Simulation summary

Formula; Space group; System; expt.; Method; Remark; Result
SrNiRuGe₂; I4̄m2; -3% (001) biaxial strain; -; r2SCAN meta-GGA; -; "cell length a 3.955 angstrom; lattice parameter c 11.71 angstrom; mass density 7.119 g/cm^3; nearest-neighbor distance averaged over all atoms 2.546 angstrom; shortest center-to-vertex distance in the Ru coordination polyhedron 2.375 angstrom; longest Ru bond length in the first coordination shell 2.375 angstrom"
Na₂YSbSe₄; P2/m; -; -; DFT (PBEsol); -; volume per atom 25.2 Å^3/atom
MgBeCd₄Se₂Te₄; C2; -; -; DD-RSH-CAM; -; theoretical band gap 2.15 eV
MgCaO₂; R3̄m; -1.6% (0001) biaxial strain; -; HSE06 hybrid DFT; -; theoretical Eg^dir 6.243 eV
NiAgCu₂; P4mm; -; -; DFT (PBEsol); -; formation energy from the elements 0.11 eV/atom
Cu₃BiSe₄; P4̄3m; -; -; r2SCAN meta-GGA; -; formation energy from the elements -0.22 eV/atom
Cs₂HfCl₄Br₂; C2/m; -; -; optB88-vdW; doubtful; hole effective mass (harmonic mean over directions) 2.555 m_e
MgLa2HfO6; R-3; -; -; r2SCAN meta-GGA; -; hole effective mass (harmonic mean over directions) 1.101 m_e
SnSi₄C₃Ge₂; Cm; -; -; DFT (PBEsol); -; density of states within about 0.2 eV of the Fermi energy 0.111 states/eV per atom
rocksalt silver chloride; Fm3̄m; +0.8% [111] uniaxial strain; unstrained AgCl (Fm-3m): smallest direct gap 5.1 eV (roughly, at an unstated temperature, from the absorption edge); GFN1-xTB (tight binding); -; theoretical Eg^dir 3.130 eV
ruthenium aluminide (RuAl); P4/mmm; -; RuAl (Pm-3m): resistivity 14.3 μΩ cm (polycrystal, 300 K, van der Pauw); r2SCAN meta-GGA; -; "phonon resistivity ρph perpendicular to c at room temperature 6.795 μΩ-cm; e-ph resistivity at room temperature (I ∥ c) 6.797 μΩ-cm; electron-phonon coupling constant λ 0.382; mean free path of electrons at room temperature 8.867 nm"
NbW₂VC₄; Cmm2; -; -; PET-OMat-S (machine-learned potential); -; incompressibility 321 GPa
C15 TaV2; Fd-3m; -; -; SOGGA; -; density of states within about 0.2 eV of the Fermi energy 1.529 states/eV per atom
Ti₆Mn₃TlSn₂; Cmmm; -; -; r2SCAN meta-GGA; -; density of states within about 0.4 eV of the Fermi energy 0.738 states/eV per atom
potassium hexafluoroiodate (KIF₆); R3̄; -; -; DFT (PBEsol); doubtful: two programs disagree under PBEsol; "longitudinal acoustic velocity (polycrystalline average) 2.377 km s⁻¹; transverse elastic wave velocity in the polycrystal 1.277 km s⁻¹; θD from the mean sound velocity 166.9 K"
SnSi2; I41/amd; -0.8% biaxial strain in the (110) plane; -; PBEsol0; -; theoretical Eg^dir 1.118 eV
Sc4As3S; Cmmm; on the lattice of Sc4As3Se; -; r2SCAN meta-GGA; -; theoretical band gap 0.00 eV
V₂SiO₅; I4₁/amd; -3% [001] uniaxial strain; -; r2SCAN meta-GGA; -; strain averaged over the two transverse directions 0.768 %
CaIn2PbBr6; R3; +3% uniaxial strain along [0001]; -; r²SCAN+SOC; -; "E(ε) − E(0) 0.963 meV per atom; σ_uniaxial (tensile > 0) 0.284 GPa"
GdCo₂Si₂; I4/mmm; -; -; DFT (PBEsol); -; "density of states within about 0.4 eV of the Fermi energy 0.616 states/eV per atom; highest Γ-point phonon frequency of the simulation cell 402.7 cm^-1; largest local magnetic moment (spin contribution) 7.029 Bohr magnetons"
lanthanum yttrium oxide (LaYO₃); P3m1; (3,3) superlattice; -; r2SCAN meta-GGA; -; volume per atom 15.0 Å^3/atom
Co2NiCu3Sn6; R-3; at 8 GPa; -; HSE06 hybrid DFT; -; density of states within about 0.4 eV of the Fermi energy 0.370 states/eV per atom
spinel nickel germanate; -; +2% (001) biaxial strain; -; DFT (PBEsol); -; volume per atom 10.0 Å^3/atom
chalcopyrite ZnSnAs2; I-42d; +1% biaxial strain in the (001) plane; unstrained ZnSnAs2 (chalcopyrite, I-42d): band gap 0.73 eV (300 K); HSE12s; -; theoretical band gap 0.73 eV